| Crystal | Space group | System | measured | Functional | Result |
|---|---|---|---|---|---|
| Al2CuCo | Fm-3m | - | - | PET-OMat-S (machine-learned potential) | G_H 61.28 GPa; VRH Young's modulus 161.1 GPa; stiffness matrix element C11 180.1 GPa; stiffness matrix element C12 127.5 GPa; stiffness matrix element C44 106.7 GPa; Hill-averaged Poisson ratio 0.315 |
| AlGa6YN8 | P-42m | - | - | DFT-r2SCAN | volume 12.0 Å³ per atom |
| CaBi2ZrO6 | R-3 | - | - | DFT-PBEsol | static k value 40.6 |
| ordered Mg0.5Zn0.5O | P-4m2 | (001) plane strained biaxially by -3% | Mg0.5Zn0.5O (alloy): band gap 4.5 eV (film) | r2SCAN0 | calculated band gap 4.47 eV |
| AlNiRuNb | F-43m | - | - | rMS-RPBEl | formation energy per atom -0.47 eV atom⁻¹ |
| Li2O | Fm-3m | +2.4% uniaxial deformation along [110] | unstrained Li2O (Fm-3m): band gap 8.0 eV | DFT-HSE06 | calculated band gap 6.53 eV |
| ordered AlAs0.4Sb0.6 | Imm2 | - | - | GAM | volume 28.0 Å³ per atom |
| AlAuYLi | F-43m | - | - | DFT (LDA) | formation energy per atom -0.71 eV atom⁻¹ |
| BaHBrCl | Pm | -1% biaxial strain in the (001) plane | - | DFT-r2SCAN | static k value 8.0 |
| NiLiTe2 | R-3m | - | - | SevenNet-l3i5 (machine-learned potential) | stiffness matrix element C44 14.38 GPa; Hill-averaged Poisson ratio 0.344; longitudinal sound speed in the polycrystalline material 3.102 km/s; transverse sound velocity v_t of the polycrystalline aggregate 1.512 km/s; elastic-constant Debye temperature T_D 180.4 K |
| AgSnSb | F-43m | - | - | PBEsol+D3 | formation energy per atom 0.07 eV atom⁻¹ |
| RhNbSi | F-43m | - | - | DFT-PBEsol | m_e* 0.17 m0 |